| Formula | Space group | System | experiment | Method | Remark | Result |
|---|---|---|---|---|---|---|
| triclinic H$_6$MgPd$_8$ | P$\bar{1}$ | - | - | DFT-r2SCAN | - | mean atomic volume 10.3 Å^3/atom |
| LiNO2·H2O | P21/c | - | - | r2SCAN+D4, for its lowest face | - | surface energy 0.22 J m-2; ionization potential of the surface 6.34 eV |
| In | Fm-3m | - | In (I4/mmm): volume = 25.49 Å³/atom (diffraction) | DFT-r2SCAN | - | mean atomic volume 26.2 Å^3/atom |
| tetragonal Ag$_2$BeGeSe$_4$ | I$\bar{4}$ | - | - | r2SCAN+rVV10 | - | G 15 GPa; Young's modulus 42 GPa |
| orthorhombic AcAu | Cmcm | NM calculation | - | DFT-r2SCAN | - | mass density 11.49 g/cm³; energy of cohesion 4.37 eV per atom; N(E$_F$) 0.606 per eV per atom |
| tetragonal Be$_3$Te$_4$Zn | I$\bar{4}$2m | - | - | G0W0@r2SCAN (with r2SCAN's spin-orbit coupling added) | - | computed direct bandgap E$_g$,dir (G0W0 with SOC) 2.89 eV; computed G0W0+SOC direct–fundamental gap difference 0.00 eV |
| orthorhombic LaMgNi$_2$ | Pmma | - | - | DFT-PBEsol | - | G 25 GPa; Young's modulus 67 GPa |
| Li6CdCl8 | Fm-3m | - | - | DFT-HSE06 | - | computed smallest direct band-gap energy E$_g$,dir 5.70 eV |
| Sr3Ga2O6 | P21/c | - | - | a search for surface states (r2SCAN) | may differ on a face or cut of like energy | computed combined extension of occupied and unoccupied surface states into the gap 0.16 eV; computed intrusion of filled surface bands into the bulk gap 0.12 eV; computed band gap narrowing due to unoccupied surface states 0.04 eV |
| PdSb7Te16F48 | P1 | - | - | r2SCAN+rVV10 | - | formation enthalpy -1.92 eV per atom |
| tetragonal Sb$_5$Sc$_8$Sn | I$\bar{4}$ | - | - | r2SCAN+rVV10 | - | net magnetization 0.35 μB per atom |
| hexagonal Au$_5$Ba | P6/mmm | neutral gold monovacancy, Au-rich conditions | - | DFT-r2SCAN | - | formation energy 0.55 eV |
| tetragonal Au$_4$Zr | I4/m | - | - | DFT-r2SCAN | - | formation enthalpy -0.45 eV per atom |
| (20$\bar{1}$) monoclinic Ba$_2$In$_3$Pt surface | Cm | - | - | DFT-r2SCAN | - | r2SCAN molecular adsorption energy of CH$_4$ -0.11 eV |
| tetragonal Al$_2$GeSc | P4/mmm | - | - | r2SCAN+rVV10 | - | computed bandgap 0.00 eV |
| orthorhombic Hg$_2$MgSe$_3$ | Imm2 | - | - | r2SCAN+rVV10 | - | mean atomic volume 27.9 Å^3/atom |
| Cs2NaGaP2 | Ibam | start: r²SCAN | - | G0W0@r2SCAN | - | minimum over k of E$_c$(k) − E$_v$(k) in r2SCAN-based G0W0 2.48 eV; energy of the minimum direct gap above E$_g$ in r²SCAN-based G₀W₀ 0.03 eV |
| cubic FeH$_6$LaNa | F$\bar{4}$3m | - | - | DFT-r2SCAN | - | net magnetization 0.00 μB per atom |
| MgMo3S4 | P-1 | - | - | r2SCAN+rVV10 | - | mass density 5.22 g/cm³; E$_{compound}$ − E$_{competing}$ phases -9 meV/atom; energy of cohesion 5.01 eV per atom |
| monoclinic NiPdTe | P2$_1$/m | NM calculation | - | DFT-r2SCAN | - | mass density 9.71 g/cm³; energy of cohesion 3.84 eV per atom; N(E$_F$) 0.702 per eV per atom |
| (001) orthorhombic Co$_2$Hf$_5$Sb$_2$ surface | Cmcm | NM calculation | - | DFT-r2SCAN | - | surface formation energy 0.99 J m-2 |
| monoclinic Ca$_4$GeN$_4$ | P2$_1$/c | - | - | DFT-r2SCAN | - | mass density 3.47 g/cm³; E$_{compound}$ − E$_{competing}$ phases -31 meV/atom; energy of cohesion 4.48 eV per atom |
| (011) orthorhombic LuNiRu surface | Imma | NM calculation | - | DFT-r2SCAN | - | electron work function 2.96 eV |
| (211) CsCl-type OsZr surface | - | - | - | DFT (LDA) | - | surface formation energy 2.88 J m-2 |
| tetragonal gadolinium vanadate | I4$_1$/a | - | - | DFT-r2SCAN | - | formation enthalpy -3.23 eV per atom |
| (100) orthorhombic In$_3$PS$_3$ surface | Pmn2$_1$ | - | - | the study of adsorption in HSE06 (starting from r2SCAN+rVV10's structures) | - | energy of adsorption of CO from the Heyd–Scuseria–Ernzerhof (HSE06) functional -0.30 eV |
| orthorhombic LaMg$_5$Zn$_2$ | Immm | - | - | DFT-r2SCAN | - | formation enthalpy -0.18 eV per atom |
| monoclinic CuGaSe$_3$Zn | Cm | - | - | r2SCAN+rVV10 | - | G 30 GPa; Young's modulus 80 GPa |
| CaPb2O2Br2 | Pnma | - | - | optB86b-vdW | - | mean atomic volume 24.9 Å^3/atom |
| alpha-Ta2C | P-3m1 | (0001) surface | - | RPBE | on (0001), nearest to Ta | E$_a$(H$_2$(g) dissociative adsorption, RPBE) 0.05 eV |
| hexagonal GaN$_3$Zr$_4$ | P6$_3$/mmc | - | - | DFT-r2SCAN | - | mass density 7.03 g/cm³; E$_{compound}$ − E$_{competing}$ phases 33 meV/atom; energy of cohesion 6.60 eV per atom; N(E$_F$) 0.24 per eV per atom |
| FeZr3I3 | P21/m | - | - | r2SCAN+rVV10 | - | G 21 GPa; Young's modulus 50 GPa |